Calculated properties

HSE06 hybrid DFT gives Ta2Nb2GeP7 (P1) a calculated band gap of 0.0 eV. HSE06 hybrid DFT predicts that In₂SrO₄ (Ama2, orthorhombic) (-0.75% (001) biaxial strain) has a calculated band gap of 2.8 eV. Measurements on unstrained In2SrO4 (tunnel structure, Pnma) find a band gap of 3.6 eV. HISS predicts that MnFe2Ga (P4/mmm) has a calculated band gap of 0.0 eV. r2SCAN-L predicts that delafossite CuScO₂ (R-3m, rhombohedral) (+4.5% (0001) biaxial strain) has a calculated band gap of 2.4 eV. Experiment gives unstrained CuScO2 (3-layer polytype, R-3m) an optical gap of 3.88 eV (powder, UV-vis absorption spectra).